| formula | space group | system | method | remark | result | observed |
|---|---|---|---|---|---|---|
| Pb3Zn2S2Te3 | Cm | - | PBEsol | - | a-axis lattice constant 16.68 angstrom; b lattice parameter 4.089 angstrom; unit-cell parameter c 10.73 angstrom; ρ_calc 6.735 g/cm3; ⟨d_NN⟩ 2.627 angstrom; β (conventional cell) 126.0 degrees | - |
| La3RuZn2 | P4/mmm | - | r²SCAN | - | a-axis lattice constant 3.634 angstrom; unit-cell parameter c 11.45 angstrom; ρ_calc 7.125 g/cm3; ⟨d_NN⟩ 3.145 angstrom | - |
| NaZnSO4F | C2/c | - | HSE06 | - | a-axis lattice constant 6.711 angstrom; b lattice parameter 8.637 angstrom; unit-cell parameter c 7.160 angstrom; ρ_calc 3.566 g/cm3; ⟨d_NN⟩ 1.677 angstrom; β (conventional cell) 114.1 degrees | - |
| H2GaBr5 | P1 | - | r2SCAN+D3(BJ) | - | a-axis lattice constant 5.422 angstrom; b lattice parameter 6.800 angstrom; unit-cell parameter c 6.895 angstrom; ρ_calc 3.570 g/cm3; ⟨d_NN⟩ 1.845 angstrom | - |
| ScCuS2 | P-421m | - | r²SCAN | - | a-axis lattice constant 5.994 angstrom; unit-cell parameter c 3.943 angstrom; ρ_calc 4.047 g/cm3; ⟨d_NN⟩ 2.422 angstrom | - |
| Rb4Br3I | Cmmm | - | r²SCAN | - | a-axis lattice constant 9.974 angstrom; b lattice parameter 14.10 angstrom; unit-cell parameter c 4.983 angstrom; ρ_calc 3.358 g/cm3; ⟨d_NN⟩ 3.485 angstrom; avg. distance from Rb to its 6 NNs 3.526 angstrom | - |
| Nb3Mo5 | Im-3m | - | r²SCAN | - | a-axis lattice constant 6.405 angstrom; ρ_calc 9.588 g/cm3; ⟨d_NN⟩ 2.773 angstrom | - |
| Zr2Fe2Al | Immm | - | r²SCAN | - | a-axis lattice constant 4.079 angstrom; b lattice parameter 5.157 angstrom; unit-cell parameter c 7.658 angstrom; ρ_calc 6.620 g/cm3; ⟨d_NN⟩ 2.425 angstrom; minimum distance from Al to its nearest neighbors 2.547 angstrom | - |
| Si7C | P-4m2 | biaxially strained by -2.4% in the (110) plane | r²SCAN | - | a-axis lattice constant 3.638 angstrom; unit-cell parameter c 10.18 angstrom; ρ_calc 2.575 g/cm3; ⟨d_NN⟩ 2.194 angstrom; minimum distance from Si to its nearest neighbors 2.053 angstrom; maximum distance from Si to its first-shell neighbors 2.285 angstrom | - |
| Cd3Hg2STe4 | Imm2 | - | r²SCAN | - | a-axis lattice constant 4.561 angstrom; b lattice parameter 4.563 angstrom; unit-cell parameter c 31.86 angstrom; ρ_calc 6.416 g/cm3; ⟨d_NN⟩ 2.763 angstrom | - |
| Ag2ZrCl6 | R-3 | biaxially strained by -2% in the (0001) plane | r2SCAN+D3(BJ) | - | a-axis lattice constant 6.453 angstrom; unit-cell parameter c 17.87 angstrom; ρ_calc 4.017 g/cm3; ⟨d_NN⟩ 2.500 angstrom; minimum distance from Zr to its nearest neighbors 2.473 angstrom; maximum distance from Zr to its first-shell neighbors 2.473 angstrom | - |
| MgBeSn2As4 | I-4 | - | r²SCAN | - | a-axis lattice constant 5.809 angstrom; unit-cell parameter c 11.77 angstrom; ρ_calc 4.771 g/cm3; ⟨d_NN⟩ 2.414 angstrom | - |
| YVO4 | I41/amd | - | r²SCAN | - | a-axis lattice constant 7.130 angstrom; unit-cell parameter c 6.296 angstrom; ρ_calc 4.229 g/cm3; ⟨d_NN⟩ 1.810 angstrom | a = 7.144 Å (tetragonal), density = 4.25 g/cm³ (zircon, calculated from X-ray cell) |
| RbKSb2S4 | C2 | - | HSE06 | - | a-axis lattice constant 8.979 angstrom; b lattice parameter 9.744 angstrom; unit-cell parameter c 6.896 angstrom; ρ_calc 3.193 g/cm3; ⟨d_NN⟩ 2.649 angstrom; β (conventional cell) 121.2 degrees | - |
| CaN2Cl2 | C2/m | - | HSE06+D3 | - | a-axis lattice constant 7.106 angstrom; b lattice parameter 4.101 angstrom; ρ_calc 1.746 g/cm3; ⟨d_NN⟩ 2.090 angstrom; β (conventional cell) 98.59 degrees | - |
| MgSnO3 (magnesium metastannate) | P21/m | uniaxial strain ∥ [010]: -2.4% | HSE06 | - | a-axis lattice constant 5.430 angstrom; b lattice parameter 3.158 angstrom; unit-cell parameter c 7.873 angstrom; ρ_calc 4.927 g/cm3; ⟨d_NN⟩ 1.995 angstrom; minimum distance from Sn to its nearest neighbors 2.004 angstrom | - |
| CsRbKSb | F-43m | - | r²SCAN | - | a-axis lattice constant 8.792 angstrom; ρ_calc 3.706 g/cm3; ⟨d_NN⟩ 3.807 angstrom | - |
| cubic perovskite BaNbO3 | - | - | r²SCAN | - | a-axis lattice constant 4.100 angstrom; ρ_calc 6.706 g/cm3; ⟨d_NN⟩ 2.220 angstrom; avg. distance from Ba to its 12 NNs 2.899 angstrom | a = 4.093 Å (perovskite, second of two samples, powder diffraction) |
| MnCo2Al4 | R-3m | - | r²SCAN | not the ground state | a-axis lattice constant 4.071 angstrom; unit-cell parameter c 19.38 angstrom; ρ_calc 5.030 g/cm3; ⟨d_NN⟩ 2.422 angstrom | - |
| SrAuCuSi2 | I-4m2 | -1.6% uniaxial strain along [001] | r²SCAN | - | a-axis lattice constant 4.307 angstrom; unit-cell parameter c 9.957 angstrom; ρ_calc 7.270 g/cm3; ⟨d_NN⟩ 2.614 angstrom; minimum distance from Sr to its nearest neighbors 3.271 angstrom; maximum distance from Sr to its first-shell neighbors 3.291 angstrom | - |
| wurtzite indium monophosphide | - | uniaxial strain ∥ [1-100]: +1.5% | r²SCAN | - | a-axis lattice constant 4.210 angstrom; unit-cell parameter c 6.825 angstrom; ρ_calc 4.670 g/cm3; ⟨d_NN⟩ 2.559 angstrom; minimum distance from In to its nearest neighbors 2.559 angstrom; maximum distance from In to its first-shell neighbors 2.569 angstrom | InP (P63mc): a = 4.142, c = 6.801 Å (nanostructure, X-ray diffraction); unstrained InP (zincblende, F-43m): density = 4810 kg/m³ (298 K) |
| ScAlN2 | P4/nmm | under 3 GPa | HSE06 | - | a-axis lattice constant 3.060 angstrom; unit-cell parameter c 8.394 angstrom; ρ_calc 4.223 g/cm3; ⟨d_NN⟩ 1.999 angstrom; minimum distance from Al to its nearest neighbors 1.916 angstrom; maximum distance from Al to its first-shell neighbors 2.164 angstrom | - |
| VWCN | P3m1 | - | r²SCAN | - | a-axis lattice constant 2.839 angstrom; unit-cell parameter c 5.488 angstrom; ρ_calc 11.31 g/cm3; ⟨d_NN⟩ 2.128 angstrom; minimum distance from N to its nearest neighbors 2.134 angstrom; maximum distance from N to its first-shell neighbors 2.153 angstrom | - |
| Cd2Zr3O8 | C2/m | - | r²SCAN | - | a-axis lattice constant 10.63 angstrom; b lattice parameter 6.446 angstrom; unit-cell parameter c 5.535 angstrom; ρ_calc 5.642 g/cm3; ⟨d_NN⟩ 2.100 angstrom; β (conventional cell) 103.5 degrees | - |
| Hf2N2Se | C2/m | - | HSE06 | - | a-axis lattice constant 3.609 angstrom; unit-cell parameter c 6.629 angstrom; ρ_calc 10.30 g/cm3; ⟨d_NN⟩ 2.282 angstrom; avg. distance from Hf to its 4 NNs 2.135 angstrom | - |
| In4BiSb3 | I4mm | - | rVV10 | - | a-axis lattice constant 6.984 angstrom; unit-cell parameter c 10.11 angstrom; ρ_calc 6.958 g/cm3; ⟨d_NN⟩ 3.083 angstrom | - |
| HfTaSi | P4/nmm | - | r²SCAN | - | a-axis lattice constant 3.805 angstrom; unit-cell parameter c 7.339 angstrom; ρ_calc 12.12 g/cm3; ⟨d_NN⟩ 2.718 angstrom | - |
| orthorhombic ruthenium diboride | - | biaxially strained by +1% in the (010) plane | r²SCAN | - | a-axis lattice constant 2.896 angstrom; b lattice parameter 4.615 angstrom; unit-cell parameter c 4.079 angstrom; ρ_calc 7.474 g/cm3; ⟨d_NN⟩ 1.934 angstrom; minimum distance from Ru to its nearest neighbors 2.168 angstrom | RuB2 (Pmmn): a = 2.865, b = 4.645, c = 4.045 Å (diffraction, on the paper's own axes); unstrained RuB2 (Pmmn): density = 7.567 g/cm³ (X-ray) |
| Cd2HgSe3 | Imm2 | - | r²SCAN | - | a-axis lattice constant 4.354 angstrom; b lattice parameter 13.04 angstrom; unit-cell parameter c 6.144 angstrom; ρ_calc 6.304 g/cm3; ⟨d_NN⟩ 2.659 angstrom | - |
| Ta4AlGe | I422 | - | r²SCAN | - | a-axis lattice constant 6.287 angstrom; unit-cell parameter c 5.112 angstrom; ρ_calc 13.53 g/cm3; ⟨d_NN⟩ 2.645 angstrom; avg. distance from Ge to its 10 NNs 2.663 angstrom | - |
| PdPtNi2GeSi | P4mm | - | r²SCAN | - | a-axis lattice constant 3.576 angstrom; unit-cell parameter c 6.124 angstrom; ρ_calc 11.02 g/cm3; ⟨d_NN⟩ 2.345 angstrom; minimum distance from Pt to its nearest neighbors 2.464 angstrom; maximum distance from Pt to its first-shell neighbors 3.036 angstrom | - |
| Na2PbI4 | Cmmm | - | r²SCAN | - | a-axis lattice constant 9.139 angstrom; b lattice parameter 13.03 angstrom; unit-cell parameter c 4.599 angstrom; ρ_calc 4.613 g/cm3; ⟨d_NN⟩ 3.244 angstrom | - |